First-principles data

BEEF-vdW gives Al1 Ni4 Si3 Y2 (#115) a cell volume per atom of 15.3 Å3/atom.
r²SCAN+D3(BJ) gives C4H6N2S3 (P21/c) (remark: doubtful: the cell isn't fully relaxed) a cell volume per atom of 12.1 Å3/atom. As measured, it has a volume of 12.83 Å³/atom (295 K, diffraction).
GGA-PBEsol predicts that C1 Co2 Mg1 Rh1 (#123) (under biaxial strain of +1.5% in the (001) plane) has a cell volume per atom of 11.5 Å3/atom.
PET-OMat-S (machine-learned potential) gives Ag2 S1 Te2 (#12) (+1.5% uniaxial deformation along [010]) a cell volume per atom of 28.0 Å3/atom.
GGA-PBEsol gives Co4 Fe1 In5 (#123) (-0.8% uniaxial deformation along [110]) a cell volume per atom of 14.7 Å3/atom.
r²SCAN gives Ba2Sr2Se3Te (I4/mmm) (at 6 GPa) a cell volume per atom of 31.9 Å3/atom.
MACE-MPA-0+D3(BJ) (machine-learned potential) gives C18H16N4O2 (P-1) (at 6 GPa) (remark: doubtful: it relaxed to a cell whose proportions differ from the given one's by over 8%) a cell volume per atom of 7.8 Å3/atom. In experiments on C18H16N4O2 (P-1) at ambient pressure, the volume is 9.82 Å³/atom (293 K, diffraction).
GGA-PBEsol gives Mn1 N2 Pd1 (#122) a cell volume per atom of 10.9 Å3/atom.
SG4 gives CsY2TlS4 (P-6m2) a cell volume per atom of 26.4 Å3/atom.
PET-OMAD-S (machine-learned potential) gives Ag1 Cu2 Ga1 S4 (#31) a cell volume per atom of 18.8 Å3/atom.
CHGNet 0.3.0 (machine-learned potential) predicts that Cd2 Ga1 Li1 S4 (#82) has a cell volume per atom of 23.3 Å3/atom.
r²SCAN gives Al5 Ni2 Zr1 (#139) a cell volume per atom of 14.4 Å3/atom.
GGA-PBEsol predicts that ordered In$_{0.4}$Al$_{0.6}$As$_{0.2}$Sb$_{0.8}$ (#160) has a cell volume per atom of 30.0 Å3/atom.
WC gives NbCu2 (Immm) a cell volume per atom of 13.5 Å3/atom.
HSE gives Hf2 N1 Pd1 (#63) (+2% uniaxial deformation along [100]) a cell volume per atom of 15.1 Å3/atom.
GGA-PBEsol gives Pt2CuAl (Cmmm) a cell volume per atom of 13.7 Å3/atom.
HSE06+D3 predicts that C$_2$HCl$_5$ (#62) has a cell volume per atom of 22.9 Å3/atom.
HSE predicts that Na1 P1 Rb2 (#194) has a cell volume per atom of 34.2 Å3/atom.
PET-MAD-S 1.6+D3(BJ) (machine-learned potential) predicts that C$_{16}$H$_{11}$ClO (#1) (under biaxial strain of +1% in the (001) plane) has a cell volume per atom of 10.2 Å3/atom. In experiments on unstrained C16H11ClO (P1), the volume is 10.22 Å³/atom (100 K, diffraction).
r²SCAN predicts that Fe2 Ni1 W1 (#123) (under biaxial strain of +0.8% in the (001) plane) has a cell volume per atom of 11.9 Å3/atom.
PET-OMAD-S (machine-learned potential) gives Al1 Cu4 (#198) a cell volume per atom of 12.1 Å3/atom.
r²SCAN+rVV10 gives Hf3Zr3PtLi (R3) a cell volume per atom of 20.2 Å3/atom.
PET-MAD-S 1.6 (machine-learned potential) gives Hf3 S4 Se4 W1 (#8) (Cm ordered phase, 50% dissimilar pairs) a cell volume per atom of 23.1 Å3/atom.
r²SCAN+rVV10 predicts that Ge1 Lu1 N1 O2 (#74) has a cell volume per atom of 10.5 Å3/atom.
r²SCAN predicts that ordered Na$_{0.25}$Li$_{0.75}$O (#2) (P-1 ordered phase, 56% dissimilar pairs) (remark: doubtful: the cells may differ in a second way, such as a distortion that only some of them made, so their differences needn't come from the stated change) has a cell volume per atom of 9.7 Å3/atom.
GGA-PBEsol predicts that Br2 Cl2 Cs1 Lu1 (#160) (under 0.5 GPa) has a cell volume per atom of 31.8 Å3/atom.
HSE12s gives Fe1 Ta7 (#229) a cell volume per atom of 17.2 Å3/atom.
GGA-PBEsol predicts that Hf1 Ni1 Si3 (#10) (under biaxial strain of -0.8% in the (100) plane) has a cell volume per atom of 14.4 Å3/atom.
HSE gives Al3 Rh2 Ru1 (#164) a cell volume per atom of 13.0 Å3/atom.
GGA-PBEsol predicts that Fe5 Ga1 In2 (#123) (under 15 GPa) has a cell volume per atom of 12.3 Å3/atom.
PET-OMat-S (machine-learned potential) gives Li1 Lu1 S2 (#166) (under biaxial strain of -4.5% in the (0001) plane) a cell volume per atom of 18.2 Å3/atom.
r²SCAN+rVV10 predicts that C14H16Cu2N8S4 (P-1) (at 1.5 GPa) has a cell volume per atom of 9.9 Å3/atom. Experiment gives C14H16Cu2N8S4 (P-1) at ambient pressure a volume of 11.05 Å³/atom (100 K, diffraction).